Calculated properties

HSEsol predicts that a neutral selenium monovacancy (V(Se)) (site 2 of 5) in a sheet of S1 Se5 Sn3 (27-atom cell) has a calculated widest gap near the Fermi level of 1.259 eV and a calculated gap between filled and empty levels of 0.252 eV.
DFT-r2SCAN predicts that triclinic K1 Li6 Na1 O8 Pb2 (space group P1) has a calculated widest gap near the Fermi level of 2.071 eV and a calculated gap between filled and empty levels of 2.005 eV.
DFT-PBEsol gives nitrogen-site carbon (C(N)) (site 6 of 6) in monoclinic Al2 N6 Sc3 Y1 (space group Cm) (16.7% C) a calculated widest gap near the Fermi level of 1.551 eV and a calculated gap between filled and empty levels of 0.000 eV.
GFN1-xTB (tight binding) predicts that a neutral interstitial lithium atom (Li(i)) in triclinic Ge1 Si10 Sn1 (space group P1) (24-atom cell) has a calculated widest gap near the Fermi level of 0.219 eV and a calculated gap between filled and empty levels of 0.000 eV.
DFT-r2SCAN gives trigonal ordered W0.5Mo0.5Se2 (space group P-3m1) a calculated widest gap near the Fermi level of 0.877 eV and a calculated gap between filled and empty levels of 0.877 eV. Measurements on W0.5Mo0.5Se2 (monolayer, P63/mmc) find an optical gap of 1.65 eV (monolayer, 12 K, photoluminescence).
HSE06@PBE gives a two-dimensional structure of Br1 I1 S2 Sb2 a calculated widest gap near the Fermi level of 2.497 eV and a calculated gap between filled and empty levels of 2.497 eV.
PBE0@PBE predicts that spinel cadmium indium oxide has a calculated widest gap near the Fermi level of 2.984 eV and a calculated gap between filled and empty levels of 2.984 eV.
B3LYP gives a neutral aluminum monovacancy (V(Al)) in zinc-blende aluminium arsenide (54-atom cell) a calculated widest gap near the Fermi level of 1.305 eV, a calculated gap between filled and empty levels of 1.176 eV, a net spin moment of the cell of 3 μB and a largest spin moment on one atom of 0.296 μB. In experiments on undoped AlAs (zincblende, F-43m), the band gap is 2.15 eV (300 K, indirect).
DFT-PBEsol gives neutral antisite silicon on the germanium sublattice (Si(Ge)) (site 6 of 6) in trigonal ordered Ge0.75Si0.25 (space group P3m1) (32-atom cell) a calculated widest gap near the Fermi level of 0.232 eV and a calculated gap between filled and empty levels of 0.232 eV.
LDA+U gives hafnium-site silicon (Si(Hf)) (site 1 of 2) in tetragonal ordered Hf0.75Zr0.25O2 (space group I-42m) (1 in 6) a calculated widest gap near the Fermi level of 3.889 eV and a calculated gap between filled and empty levels of 3.889 eV.
DFT-PBE predicts that a neutral silver monovacancy (V(Ag)) (site 2 of 2) in tetragonal Ag2 Ga1 In1 S4 (space group I-4) (32-atom cell) has a calculated widest gap near the Fermi level of 0.832 eV and a calculated gap between filled and empty levels of 0.000 eV.
DFT-PBEsol predicts that a neutral In vacancy in InAl2P2As (space group Imm2) (30-atom cell) has a calculated widest gap near the Fermi level of 0.748 eV and a calculated gap between filled and empty levels of 0.000 eV.